formula & symmetry & case & method & remark & result & experiment \\
\hline
Al$_3$BP$_4$ & P$\bar{4}$3m & - & DFT-PBE & doubtful: it includes the strain energy of another functional's geometry & enthalpy of mixing ΔH$_{mix}$ from the F$\bar{4}$3m end members BP and AlP 161.1 meV/atom & - \\
In$_4$AsPO$_{10}$ & P1 & - & DFT-PBE & - & m$_e$* 0.56 m_0 & - \\
IrNi$_2$Au(110) slab & Pmmm & 6.5 Å thick & MACE-MPA-0 (machine-learned potential) & - & γ$_{surf}$ 1.49 J/m² & - \\
In$_5$AlAs$_2$Sb$_4$ & P3m1 & substitutional S impurity at the Sb site (S$_{\mathrm{Sb}}$) (site 3 of 4), 1 in every 16 substituted & PW91 & doubtful: it includes the strain energy of another functional's geometry & substitution energy -0.41 eV & - \\
VMoN$_2$ & P3m1 & - & DFT-PBE & doubtful: it includes the strain energy of another functional's geometry & formation energy from the elements -0.73 eV/atom & - \\
Co$_2$NiSi$_6$ & P$\bar{3}$m1 & - & DFT-PBE & - & average DOS within approximately ±0.2 eV of the Fermi level 0.234 states/eV per atom & - \\
BaCu$_2$Se$_2$ & I4/mmm & neutral Se interstitial (Se$_{\mathrm{i}}$), 25-atom cell, chemical potentials of the pure elements & optB88-vdW & - & E$_f$ 1.26 eV & - \\
wurtzite AlN(11$\bar{2}$0) slab & P6$_3$mc & 9.4 Å thick & DFT-PBE & - & γ$_{surf}$ 2.21 J/m² & - \\
ordered Si$_{1.5}$Ge$_{0.5}$C(100) slab & C2 & 10.2 Å thick & PET-OMat-S (machine-learned potential) & - & γ$_{surf}$ 0.93 J/m² & - \\
CrCl3 & C2/m & - & DFT (LDA) & - & total magnetic moment per atom 0.75 μ_B/atom & CrCl3 (R-3): saturation moment per atom 0.72 μB (in a saturating field, magnetometry) \\
NiAs-type NiBi & P63/mmc & (10-10) surface, 10.7 Å film & DFT-PBE & doubtful: the k-mesh, or the interpolation on it, may be too coarse & average DOS within approximately ±0.2 eV of the Fermi level 0.687 states/eV per atom & - \\
Ni$_3$S$_2$(0001) slab & R32 & 9.3 Å thick & DFT-r2SCAN & doubtful: it includes the strain energy of another functional's geometry & γ$_{surf}$ 1.44 J/m² & - \\